Q: What does PET-MAD-S 1.6+D3(BJ) (machine-learned potential) give for cubic aluminium antimonide?
A: The volume is 29.1 Å³ per atom.
Experiment gives it a volume of 28.86 Å³/atom (diffraction).